Computed values

Measurements on unstrained TeZr (P-6m2) find a volume of 23.63 Å³/atom (diffraction). At the rSCAN level, TeZr (P-6m2) (+1.6% isotropic strain within the (10-10) plane) shows a cell volume per atom of 24.6 Å³/atom.
At the HSE06 level, MoN3Ti2Zr6 (C2/m) (uniaxial strain ε = -3% along [010]) shows a cell volume per atom of 16.5 Å³/atom.